DFT results

WC run on Ir₃NiSi₄ (Pm) finished: computed E_gap = 0.00 eV
GGA-PBEsol run on MgCrO₄ (Cmcm), +2% uniaxial deformation along [001], cell otherwise fixed finished: computed E_gap = 2.29 eV
DFT-LDA run on V₂Ni (Fm3̄m) finished: computed E_gap = 0.00 eV
HSE06 hybrid DFT run on Sr₂SnTiO₆ (P4/mmm) finished: computed E_gap = 3.38 eV
PBEsol0 run on GaAlN2 (P3m1) finished: computed E_gap = 4.54 eV
HSE06 hybrid DFT run on xenotime-type ScPO₄, +1% biaxial strain in (001), no Poisson relaxation finished: computed E_gap = 6.63 eV [expt.: unstrained ScPO4 (I41/amd): optical gap = 7.0 eV (single crystal, excitonic)]
HSE06 hybrid DFT run on CdMnTe₂ (R3m) (remark: not the ground state) finished: computed E_gap = 1.49 eV [expt.: CdMnTe2 (alloy, F-43m): band gap = 2.1 eV (293 K, optical absorption edge)]
GW (G₀W₀@PBEsol) run on Pb₂Sc₂Se₅ (P3̄m1) finished: computed E_gap = 0.73 eV
HSE06@PBE run on CdSnO₃ (C2/m), uniaxial [010] strain of +2.4% finished: computed E_gap = 2.15 eV [expt.: unstrained CdSnO3 (perovskite): band gap = 3.0 eV]
DFT-LDA run on PbF₂ (P4₁2₁2), in the SnF₂ lattice finished: computed E_gap = 4.02 eV [expt.: unstrained PbF2 (CaF2 type, Fm-3m): band gap = 5.0 eV (approximate)]
PBE0@PBE run on Hf3ZrO8 (Cmmm) finished: computed E_gap = 6.13 eV
r2SCAN meta-GGA run on orthorhombic Ca₃Mn₂O₇ (Cmc2₁), uniaxial [001] strain of +3% (remark: doubtful) finished: computed E_gap = 0.79 eV [expt.: unstrained Ca3Mn2O7 (Cmc21): band gap = 1.29 eV (polycrystal, 295 K, diffuse reflectance)]
DFT-LDA run on Ga₃B₂As₄Sb (R3m), (0001)-plane biaxial strain: +2% finished: computed E_gap = 0.00 eV
GGA-PBE run on cubic BaZrO₃ (Pm3̄m), +2.25% uniaxial deformation along [001], cell otherwise fixed finished: computed E_gap = 3.05 eV [expt.: unstrained BaZrO3 (cubic perovskite, Pm-3m): band gap = 5.3 eV]
GGA-PBE run on cubic SrHfO₃ (Pm3̄m) finished: computed E_gap = 3.81 eV [expt.: band gap = 6.1 eV (cubic perovskite)]
GGA-PBEsol run on PbSiCSn (Cm), pressurized to 1 GPa finished: computed E_gap = 0.00 eV
GGA-PBE run on TiTaNbMo₃ (Cmm2), [001], [010] shear strain component = +0.75% finished: computed E_gap = 0.00 eV
r2SCAN meta-GGA run on Na₂ZnGeO₄ (C222₁) finished: computed E_gap = 3.23 eV
GGA-PBE run on W2MoN3 (R3), +1.6% biaxial strain in the (0001) plane finished: computed E_gap = 0.00 eV
GGA-PBEsol run on LiSnSb (Cmc2₁), in the LiZnSb lattice finished: computed E_gap = 0.00 eV
DFT-LDA run on 3C-SiC (F-43m) finished: computed E_gap = 1.33 eV [expt.: band gap = 2.36 eV (3C, 298 K)]
DFT-LDA run on BiSBr, sheet finished: computed E_gap = 1.55 eV
r2SCAN meta-GGA run on Cs2SnBr3I3 (Fmm2) finished: computed E_gap = 0.85 eV [expt.: Cs2SnBr3I3 (cubic, Fm-3m): band gap = 1.43 eV]
r2SCAN meta-GGA run on Pb2Sn2SeTe3 (P4/mmm) finished: computed E_gap = 0.00 eV